Simulation summary

crystal & space group & system & theory & remark & result & observed \\
\hline
hafnium zirconate & P2$_{1}$, no. 4 & - & HSE06@PBE & - & calculated E$_{g}$ 5.65 eV & - \\
InGaPAs & R3m & (11-20) surface, 4.1 Å film & HSE06 & - & calculated lowest direct bandgap 2.583 eV & - \\
GaAl$_{3}$In$_{2}$Y$_{2}$O$_{12}$ & R3, no. 146 & - & PBE & doubtful: it includes the strain energy of another functional's geometry & formation enthalpy -2.49 eV per atom & - \\
MoWNb & P3m1, no. 156 & (11$\bar{2}$0)-oriented surface, 11.2 Å film & PBE & - & density of electronic states g(E) within roughly 0.2 eV on either side of the Fermi level 0.708 states/eV per atom & - \\
θ-aluminium oxide & C2/m, no. 12 & neutral Al-site vacancy (V$_{\mathrm{Al}}$) (6-fold site), 30-atom cell, Al-rich & PBE+D4 & doubtful: it includes the strain energy of another functional's geometry & defect formation energy 12.52 eV & - \\
BeSiP$_{2}$ & R3m, no. 160 & (11$\bar{2}$0)-oriented surface, 10.8 Å film & WC & doubtful: it includes the strain energy of another functional's geometry & surface energy σ 1.05 J/m^2 & - \\
NbTaMgO$_{6}$ & P4$_{2}$nm, no. 102 & (100)-oriented surface, 9.5 Å film & PBEsol & - & IP 7.98 eV & - \\
Ga2AsSb & P3m1 & - & LDA & doubtful: it includes the strain energy of another functional's geometry & formation enthalpy -0.17 eV per atom & - \\
TiMoSe2Te2 & P3m1 & neutral Te-on-Se antisite (next to 3 Mo), 24-atom cell & LDA & - & density of electronic states g(E) within roughly 0.4 eV on either side of the Fermi level 0.468 states/eV per atom & - \\
Ta2AsP & - & (11-20) film, about 10 Å thick, with Si for the outermost As & PBEsol & - & mean NN distance 2.492 Å; z$_{max}$ − z$_{min}$ of the atomic positions 8.439 Å; minimum distance d$_{min}$ from a substitution site to any atom in the rest of the slab 2.523 Å & - \\
Ge4SiC3 & P3m1 & (11-20) surface, 5.0 Å film & PW91 & - & density of electronic states g(E) within roughly 0.2 eV on either side of the Fermi level 0.268 states/eV per atom & - \\
β-dimagnesium silicide & - & - & PBE & doubtful: it includes the strain energy of another functional's geometry & formation enthalpy -0.09 eV per atom & formation enthalpy = -63.59 kJ/mol, or -0.2197 eV/atom (cubic) \\
Mg2SnSiN4 & I-4 & - & PBE & - & hole eff. mass (directional harmonic avg.) 1.091 m₀; G$_{Hill}$ 77.57 GPa; Young's modulus (Voigt–Reuss–Hill average) 197.3 GPa; elastic modulus C$_{11}$ 218.5 GPa; elastic modulus C$_{12}$ 95.89 GPa & - \\
B2 caesium iodide & - & (110)-oriented surface, 9.9 Å film & HSE06@PBE & - & E$_{vac}$ − E$_{CBM}$ 1.42 eV & CsI (Pm-3m): electron affinity = 0.1 eV \\
CoIrMn$_{2}$Ge$_{2}$ & P$\bar{6}$m2, no. 187 & (11$\bar{2}$0)-oriented surface, 4.1 Å film & PBEsol & - & work function φ 4.71 eV & - \\
eta-Sn$_{4}$Au & Ccce, no. 68 & (001)-oriented surface, 10.0 Å film & rev-vdW-DF2 & - & work function φ 4.47 eV & - \\
Pb5Sn3Se8 & P2/m & neutral Se vacancy (site 3 of 5), 32-atom cell & PBEsol & - & avg. 1NN radial relaxation around the defect (+ outward, − inward) -0.092 Å; largest displacement of a host atom 0.350 Å & - \\
palladium & - & (110) slab, about 8 Å thick, with Pt for the outermost Pd & optB88-vdW & - & work function φ 5.64 eV & - \\
Pb3SSeTe & P3m1, No. 156 & - & PBEsol & - & formation enthalpy -0.48 eV per atom & - \\
InAl3AsBi3 & Cm & (010) surface, 6.6 Å film & PBEsol & - & surface energy σ 0.44 J/m^2 & - \\
Ga3P2As & P3m1 & Fe substituting for Ga (next to 4 P), 1 in 12 & MS2 & - & calculated gap between the highest occupied and lowest unoccupied levels 0.000 eV & - \\
magnesium chromite & I4$_{1}$/amd, no. 141 & - & PBEsol & - & largest atomic spin magnetic moment 2.702 μ_B & ordered moment = 2.08 μB (for Cr, neutron diffraction) \\
ZrTiO4 & Pmn21 & (100) surface, 5.8 Å film & PBEsol & - & E$_{vac}$ − E$_{CBM}$ 3.44 eV & - \\
Al$_{3}$BN$_{4}$ & Cmc2$_{1}$, no. 36 & neutral interstitial Cu atom (Cu$_{\mathrm{i}}$), 32-atom cell & r2SCAN+D3(BJ) & - & total magnetization of the cell 1 μ_B; largest atomic spin magnetic moment 0.064 μ_B & - \\
GeSb$_{2}$Se$_{4}$ & R3m, no. 160 & - & LDA & doubtful: the gap is so narrow that the bands may be inverted & hole eff. mass (directional harmonic avg.) 0.148 m₀ & - \\
HgSr & R$\bar{3}$m, no. 166 & - & PBEsol+D3(BJ) & - & density of electronic states g(E) within roughly 0.4 eV on either side of the Fermi level 0.621 states/eV per atom & - \\
WTa$_{2}$CN$_{2}$ & Amm2, no. 38 & - & PBEsol & - & volume per atom 10.5 A^3/atom & - \\
tungstenite (tungsten(IV) sulfide) & P6$_{3}$/mmc, no. 194 & 2D sheet, 1 layer & r2SCAN+D3(BJ) & - & energy of cleavage 0.46 J/m^2 & - \\
tetragonal tungsten silicide & I4/mmm, no. 139 & (001)-oriented surface, 15.7 Å film & PBEsol & - & work function φ 4.59 eV & WSi2 (I4/mmm): work function = 4.62 eV \\
Mo2SSe2Te & P3m1 & neutral Se vacancy (site 2 of 2), 24-atom cell & PBE0 & - & calculated gap between the highest occupied and lowest unoccupied levels 0.000 eV & - \\
Pd$_{2}$Pt$_{3}$ & R$\bar{3}$m, no. 166 & (10$\bar{1}$1)-oriented surface, 9.5 Å film & PBEsol & - & work function φ 5.38 eV & - \\
ScAgS$_{2}$ & R3m, no. 160 & (11$\bar{2}$0)-oriented surface, 3.8 Å film & PBE & - & E$_{vac}$ − E$_{CBM}$ 3.87 eV & - \\